Calculated properties

* CdSnO3 in Pnma, (100) surface, 5.6 Å film: DFT-HSE06 calculated Eg^dir 2.505 eV; vs observed: bulk CdSnO3 (Pnma): band gap 3.0 eV (powder)
* L10 PdHg: DFT-r2SCAN elastic constant C33 159.5 GPa, elastic constant C44 46.76 GPa, ν (Hill average) 0.378, aggregate compressional wave velocity VP 3.481 km/s, polycrystalline transverse sound velocity 1.542 km/s, elastic Debye temperature θD 198.9 K
* La₃In₂Ga in No. 164, (10-10) facet, 18.8 Å thick film: DFT-r2SCAN DOS near EF (about ±0.2 eV) 0.543 states/eV per atom
* Fe₅GaAl₂ in No. 139, neutral point defect Va_Al, cell size N_atoms = 32: DFT-r2SCAN (remark: doubtful: it relaxed to a cell whose proportions differ from the given one's by over 8%) DOS near EF (about ±0.4 eV) 0.626 states/eV per atom, spin polarisation near the Fermi level -42.01 %, net spin magnetization integrated over the cell 49.19 μB, largest local spin magnetic moment μ_spin 2.741 μB
* BaCa3Pt6Cu2 in R3m: DFT-PBEsol aggregate compressional wave velocity VP 4.038 km/s, polycrystalline transverse sound velocity 2.080 km/s, elastic Debye temperature θD 263.1 K
* Ba₂TbSbO₆ in No. 225, (110) facet, 6.0 Å thick film: HSEsol calculated bandgap 3.15 eV
* Ru₂IrCo₄ in No. 160, (11-20) facet, 6.5 Å thick film: DFT-r2SCAN net spin moment 1.35 μB per atom
* HgTe in P3221, V substituting for Hg, 1 in 12: DFT-r2SCAN substitution energy -0.17 eV
* Mg₂Cu₃P in No. 194, point defect C_P, 1/6 substitution: DFT-HSE06 (remark: doubtful: it includes the strain energy of another functional's geometry) substitution energy 3.87 eV
* In₇GaSe₆S₂ in No. 156, point defect Pb_In (site 2 of 7), 1/21 substitution: DFT (LDA) (remark: doubtful) net spin magnetization integrated over the cell 0.067 μB, largest local spin magnetic moment μ_spin 0.010 μB
* Nb3Al2C in P4132: MACE-MPA-0+D3(BJ) (machine-learned potential) E_form -0.50 eV per atom
* MoNiB₂ in No. 62, (001) facet, 13.4 Å thick film: DFT-r2SCAN surface energy σ 2.23 J/m2
* SrTcO3 in Imma, neutral O vacancy (5-fold site), 30-atom cell, from the pure elements: DFT-HSE06 (remark: doubtful: it includes the strain energy of another functional's geometry) E_f 3.54 eV
* K₂HgSeTe in No. 11: r2SCAN-L (remark: doubtful: it includes the strain energy of another functional's geometry) E_form -0.87 eV per atom
* CaPb₂Te₃ in No. 71, (010) facet, 12.8 Å thick film: DFT-HSE06 mean nearest-neighbour distance 3.071 Å, separation of the film's two opposite outermost atomic planes 9.867 Å, minimum atomic pair distance r_min 3.018 Å
* 4H-NbSe₂ in No. 187, point defect P_Se (site 1 of 4), 1/24 substitution: r2SCAN+D3(BJ) cell length a 3.461 Å, cell parameter along the c axis 25.06 Å, average bond length at the dopant site (3 nearest neighbors) 2.439 Å, volumetric strain based on volume per atom -0.467 %
* Mg2Mo3O8 in P63mc: optB88-vdW (remark: doubtful: a label or description may not fit the structure that was computed) calculated largest gap near EF 0.867 eV, calculated ε(lowest unoccupied) − ε(highest occupied) 0.867 eV
* Y₂Ir₄Ge₃Si in No. 115, neutral point defect Va_Ir (site 3 of 3), cell size N_atoms = 30: DFT-r2SCAN average nearest-neighbor outward relaxation at the defect site -0.170 Å, largest displacement of a host atom 0.821 Å
* Cd₄ZnTe₅ in No. 8: N12 hole effective mass mh* harmonically averaged over directions 0.156 m_0
* InSbSe3 in Cmc21, sheet, 2 layers: HSE06+D3 calculated bandgap 0.87 eV; vs observed: bulk InSbSe3 (α, orthorhombic): band gap 1.1 eV
* NbIr in P4/mmm, Mo substituting for Nb, 1 in 16: DFT-r2SCAN cell length a 2.857 Å, cell parameter along the c axis 3.867 Å, average bond length at the dopant site (12 nearest neighbors) 2.769 Å, volumetric strain based on volume per atom -0.324 %
* Mg2CdZnO4 in P4/mmm, neutral Mg vacancy (site 2 of 2), 32-atom cell: DFT-PBEsol (remark: doubtful) net spin magnetization integrated over the cell 0.231 μB, largest local spin magnetic moment μ_spin 0.034 μB
* TlInF₃ in No. 139: DFT (LDA) (remark: doubtful: it includes the strain energy of another functional's geometry) E_form -2.28 eV per atom
* MgPt₃O₈ in No. 166, two-dimensional structure, layer count 1: HSE06+D3(BJ) (remark: doubtful) electron work function 8.08 eV
* SrRu₂O₆ in No. 193: DFT-r2SCAN elastic constant C44 29.71 GPa, ν (Hill average) 0.348, aggregate compressional wave velocity VP 5.397 km/s, polycrystalline transverse sound velocity 2.605 km/s, elastic Debye temperature θD 364.6 K
* Sr₃Ta₂O₇ in No. 139, vanadium on the Ta site, 1/4 substitution: vdW-DF (remark: doubtful: it includes the strain energy of another functional's geometry) substitution energy -1.06 eV
* Zn₅S₄Te in No. 82, (100) facet, 8.7 Å thick film: DFT-HSE06 E_vac − E_CBM 3.57 eV
* HfPd₄Zn₅ in No. 123: DFT-HSE06 calculated bandgap 0.00 eV
* La2IrNi4Sb3 in P-4m2, neutral Ni vacancy (site 1 of 3), 30-atom cell, from the pure elements: GAM (remark: doubtful: it includes the strain energy of another functional's geometry) E_f 0.52 eV
* YAg2Si2 in I4/mmm, neutral Si interstitial, 25-atom cell, from the pure elements: DFT-PBEsol E_f 3.33 eV
* IrAl₂ in No. 189: DFT-r2SCAN DOS near EF (about ±0.2 eV) 0.219 states/eV per atom
* Mg₄MnNi₇ in No. 35, two solute atoms near each other: MS1 (remark: doubtful) spin polarisation near the Fermi level 1.63 %, net spin magnetization integrated over the cell 8.667 μB